Calculated properties

| Crystal | Symmetry | System | Method | Remark | Result | measured |
|---|---|---|---|---|---|---|
| AlInZn2O5 | P63/mmc | biaxial ε_∥ = +2%, (0001) plane | r2SCAN | - | strain energy per atom 7.789 meV/atom; ⟨σ_∥⟩ (tension positive) 5.328 GPa | - |
| Hf5C4N | R-3m | biaxial ε_∥ = +3.6%, (0001) plane | r2SCAN | - | DOS near E_F (about ±0.2 eV) 0.133 states/eV per atom; strain energy per atom 53.25 meV/atom; ⟨σ_∥⟩ (tension positive) 18.56 GPa | - |
| Ge3SSeTe | Cm | sheared by +4.5% between the [010] and [001] axes | PBE | doubtful | effective mass of electrons 0.20 m_e | - |
| GaAlIn2S6 | Cm | - | PBE | - | volume per atom 21.7 Å³ per atom | - |
| AgAu | R-3m | initialized in the R-3m phase | PBE | - | DOS near E_F (about ±0.2 eV) 0.276 states/eV per atom; average v_F 12.96 10⁵ m/s | - |
| InGa2N2Sb | P3m1 | - | PET-OMAD-S (machine-learned potential) | - | volume per atom 16.8 Å³ per atom | - |
| Zr2BiKO6 | Amm2 | - | r2SCAN | - | effective mass of electrons 1.08 m_e | - |
| Al2ScY3N6 | Pmmm | - | LDA | doubtful: it includes the strain energy of another functional's geometry | ΔE_f -1.68 eV atom⁻¹ | - |
| ordered Mg0.5Zn0.5O | P4/mmm | biaxial ε_∥ = +2%, (001) plane | PBE | without LO-TO splitting | highest Γ-point phonon frequency 508 1/cm | - |
| ZrGeO4 | P21 | - | PBE | - | min. optical phonon freq. at Γ (imag. as negative) 102.0 1/cm; average electronic part of the relative permittivity 5.214; zero-frequency electronic refractive index (directional average) 2.284 | - |
| SnSSe | - | two-dimensional (2D) nanosheet, -1.2% uniaxial strain along the shortest lattice vector | r2SCAN | - | effective mass of electrons 0.34 m_e | - |
| ordered Sn0.2Ge0.4Si0.4 | Cm | biaxial ε_∥ = +1%, (001) plane | r2SCAN | - | longest center-to-vertex distance in the Ge coordination polyhedron 2.642 angstrom; lattice strain Δd/d_0 of the (001) planes -0.610 % | - |
| YSc2InN4 | R-3m | -3.6% uniaxial strain along [0001], other dimensions held | r2SCAN | - | effective mass of electrons 0.42 m_e | - |
| Mg2Si | Fm-3m | - | PBE | - | calculated minimum direct band gap 1.971 eV | smallest direct gap = 2.17 eV (roughly, at 77 K, by reflectivity) |
| NbTiN2 | P4/mmm | -1% strain applied along the [100] axis | MACE-MPA-0 (machine-learned potential) | - | volume per atom 10.3 Å³ per atom | - |
| zinc-blende Sn0.5Ge0.5 | - | 6 GPa | HSE06+D3(BJ) | - | calculated E_g 0.79 eV | - |